Compound, Symmetry, Case, Theory, Remark, Result, observed
Cs4ZnCl6, Im-3m, +1.5% strain applied along the [001] axis, HSE06@PBE, -, theoretical band-gap energy 5.23 eV, -
NbW2VSi5, Cm, -, DFT-r2SCAN, -, theoretical band-gap energy 0.00 eV, -
Pb3SnHf2O9, P4/mmm, -, MACE-MPA-0 (machine-learned potential), -, formation energy -2.31 eV atom⁻¹, -
HfZrSi4N8, Pm, -, PET-OMAD-S (machine-learned potential), -, lowest optical-branch frequency at the BZ center (negative for an imaginary mode) 87.48 1/cm, -
ordered AlP0.5As0.5, P-4m2, -, GFN1-xTB (tight binding), -, ΔE relative to the R3m configuration -2.414 meV atom⁻¹, -
AgMg2GaSe4, Pmn21, +3.6% (010) biaxial strain, r²SCAN+D4, -, total energy per atom referenced to zero strain 16.13 meV atom⁻¹; direction-averaged in-plane stress σip (positive for tension) 2.818 GPa, -
Au, Fm-3m, -, rSCAN, -, density of states N(E) averaged over approximately EF ± 0.2 eV 0.270 states/eV per atom; Fermi-surface average of vF 14.33 10⁵ m/s, -
Mn3RhN, Pm-3m, at 6 GPa, DFT-PBEsol, -, density of states N(E) averaged over approximately EF ± 0.2 eV 1.192 states/eV per atom, -
Ti7C3N4, R3m, +1.5% biaxial strain in the (11-20) plane, PET-MAD-S 1.6 (machine-learned potential), -, cell volume per atom 10.0 Å^3/atom, -
Pb6SSe4Te, P-6m2, -, DFT-PBE, -, formation energy -0.46 eV atom⁻¹, -
CdZnO2, P3m1, -, SevenNet-l3i5 (machine-learned potential), -, shear modulus (VRH average) 25.78 GPa; E_Hill 71.73 GPa; single-crystal elastic constant C11 138.3 GPa; single-crystal elastic constant C12 87.49 GPa; single-crystal elastic constant C13 90.72 GPa; single-crystal elastic constant C33 184.6 GPa, -
MgIn2O4, I4/mmm, -, DFT-PBE, -, cell volume per atom 12.0 Å^3/atom, -
ordered Sr0.5Ca0.5F2, R-3m, "(0001)-plane biaxial strain: +3%, cell clamped out of plane", B3LYP, -, "theoretical direct gap Eg,dir 9.223 eV", -
V2NbMoO8, Cmmm, "(100)-plane biaxial strain: +2%, cell clamped out of plane", DFT-PBE, -, density of states N(E) averaged over approximately EF ± 0.4 eV 0.522 states/eV per atom; spin polarization near the Fermi level 69.21 %; largest single-site spin moment (m_max) 1.527 Bohr magnetons; total energy per atom referenced to zero strain 11.69 meV atom⁻¹; direction-averaged in-plane stress σip (positive for tension) 8.496 GPa, -
PbTi3O8, Cmmm, -, DFT-PBEsol, -, electron band mass 0.45 m0, -
B2 TiPd, Pm-3m, -, DFT-PBEsol, -, theoretical density 8.349 g/cm³; average nearest-neighbor distance 2.711 Å; cell parameter a 3.131 Å; average Ti-site bond length (8 nearest neighbors) 2.711 Å, a = 3.18 Å (diffraction)
Ba2ZrSnO6, P4/mmm, at 3 GPa, DFT-PBE, -, static dielectric constant 27.6, -
Bi2Se, P-3m1, +0.5% (0001) biaxial strain, r²SCAN+D3(BJ), -, cell parameter a 4.221 Å; c-axis lattice parameter 24.13 Å; theoretical density 8.866 g/cm³; average nearest-neighbor distance 3.004 Å; shortest center-to-vertex distance in the Bi coordination polyhedron 2.939 Å; maximum first-shell Bi–neighbour separation r_max 3.426 Å, -
Fe6Al2C, P4/mmm, -, MACE-MPA-0 (machine-learned potential), -, formation energy -0.20 eV atom⁻¹, -
NaCdSb, Pnma, +0.8% biaxial strain in the (001) plane, DFT-PBEsol, -, cell volume per atom 26.6 Å^3/atom, -
Ga3AlN3Sb, Pmm2, -, r²SCAN+D3(BJ), -, density of states N(E) averaged over approximately EF ± 0.2 eV 0.145 states/eV per atom, -
CrVO4-type PVO4, Cmcm, -, SevenNet-0 (machine-learned potential), not the ground state; without LO-TO splitting, top zone-centre optical mode 1008 1/cm, -
Fe2NiNO, I4mm, -2.4% (100) biaxial strain, DFT-PBE, -, theoretical band-gap energy 0.00 eV, -
CaBi2SnO6, R-3, -0.75% (0001) biaxial strain, WC, -, theoretical band-gap energy 2.69 eV, -
CdVO3, Cmcm, -, MACE-MPA-0 (machine-learned potential), -, cell volume per atom 17.0 Å^3/atom, CdVO3 (Pnma): volume 13.39 Å³/atom (diffraction)
Na4V5O12, P-3, -, PBE+U, -, largest single-site spin moment (m_max) 1.790 Bohr magnetons, -
Al7As4Sb3, R3m, +0.5% (0001) biaxial strain, DFT-PBE, -, (0001) out-of-plane strain -0.250 %, -
Y2InN3, P-3m1, -, DFT-r2SCAN, without LO-TO splitting, top zone-centre optical mode 576 1/cm, -
InAlAsSb, P3m1, -, revPBE, -, formation energy -0.24 eV atom⁻¹, -
MoGeSi, Cmcm, -, DFT-PBEsol, -, cell volume per atom 14.1 Å^3/atom, -
ordered MoSe1.2Te0.8, P3m1, -, DFT-r2SCAN, doubtful: it includes the strain energy of another functional's geometry, formation energy -0.32 eV atom⁻¹, -
Ruddlesden-Popper Sr2ZrO4, I4/mmm, -3% (001) biaxial strain, DFT-r2SCAN, -, mh* (harmonic average over directions) 1.455 m0; total energy per atom referenced to zero strain 26.45 meV atom⁻¹; direction-averaged in-plane stress σip (positive for tension) -9.514 GPa, -